Compound, Space group, System, experiment, Method, Remark, Result
"AlN:Sc (layered hexagonal, planarity enforced, 41.7% of all cation sites, alternate (0001) planes doped)", -, "no external stress, supercell composition Al28Sc20N48", -, LDA, -, lattice parameter a 3.453 angstrom; cell length c 4.258 angstrom
rock salt AlN with Mg on 4.17% of the cation sites and Ti on 4.17% of the cation sites, -, "stress-free, one quasi-random Al44Mg2Ti2N48 cell", -, LDA, not checked against measurements, lattice parameter a 4.031 angstrom
"TiO2:Sc (rutile, 2 Sc_Ti + 1 V_O in 8 f.u.)", -, "most stable candidate in the search, (101) layer of P1 symmetry locked in plane to the MoO2 lattice, rutile prototype axes", -, PBEsol, not checked against measurements, lattice parameter a 4.631 angstrom; unit-cell edge length b 4.849 angstrom; unit-cell dimension c 3.020 angstrom; V per formula unit 33.80 Å^3; maximum deviation of the cell angles from 90° 4.2 degrees
"AlN (wurtzite), Mg content 16.7% and Si content 16.7% of cation sites", -, "(0001) film, biaxial strain ε = -1%, one quasi-random cation arrangement in an Al32Mg8Si8N48 cell", -, PBEsol, not checked against measurements, lattice parameter a 3.095 angstrom; cell length c 5.025 angstrom
magnesium-doped TiO2 anatase with interstitial hydrogen (1 Mg in place of Ti and 2 H_int in 8 formula units), -, "minimum-energy configuration among those examined, symmetry P1, at zero applied stress, ideal anatase axes ordered a ≤ b", -, r2SCAN+rVV10, not checked against measurements, lattice parameter a 3.767 angstrom; unit-cell edge length b 3.768 angstrom; unit-cell dimension c 9.629 angstrom; V per formula unit 34.17 Å^3; maximum deviation of the cell angles from 90° 0.4 degrees
polar Pca2₁ Hf0.5Zr0.5O2 with cation-site La and anion-site F fractions of 6.25% and 3.12% respectively, -, "fully relaxed, single Hf15Zr15La2O62F2 SQS", -, HSE06, not checked against measurements, lattice parameter a 5.300 angstrom; cell parameter b 5.089 angstrom; cell length c 5.119 angstrom
ScNiSi3, Cmmm, axes c < a < b, -, r2SCAN, -, lattice parameter a 3.835 angstrom; cell parameter along the b axis 20.595 angstrom; cell length c 3.819 angstrom
coherent rutile TiO2/GeO2 multilayer with periodic (001) stacking, -, "unstressed stack of alternating 3- and 1-cation-plane slabs, Amm2 space group, ideal rutile coordinate system with b ≥ a", -, PBEsol, not checked against measurements, lattice parameter a 4.553 angstrom; unit-cell edge length b 4.553 angstrom; unit-cell dimension c 2.936 angstrom; V per formula unit 30.43 Å^3; maximum deviation of the cell angles from 90° 0.4 degrees
Pt2Si (platinum silicide), #139, -, "a = 3.948, c = 5.963 Å (diffraction)", PBEsol, -, lattice parameter a 3.9302 angstrom; cell length c 5.9413 angstrom
B3 (zinc blende) AlN substitutionally doped with 4.17 cation% Hf and 4.17 anion% C, -, "fully relaxed, single Al46Hf2C2N46 SQS", -, LDA, not checked against measurements, lattice parameter a 4.373 angstrom
"Ga0.75Sc0.25N in the flat-layer P6_3/mmc-type hexagonal structure (planarity imposed), 8.33% of cation sites occupied by Al", -, "fully relaxed, single Ga32Sc12Al4N48 SQS", -, LDA, -, lattice parameter a 3.386 angstrom; cell length c 4.486 angstrom
perovskite BaTiO3 with 7 Ca for Ba in 8 formula units, -, "one quasi-random cell, stress-free, space group Pm, pseudocubic axes a ≤ b ≤ c", -, LDA, not checked against measurements, lattice parameter a 3.786 angstrom; unit-cell edge length b 3.806 angstrom; unit-cell dimension c 3.829 angstrom; V per formula unit 55.19 Å^3; average bond angle at the anions bridging octahedra 156.2 degrees; maximum deviation of the cell angles from 90° 0.1 degrees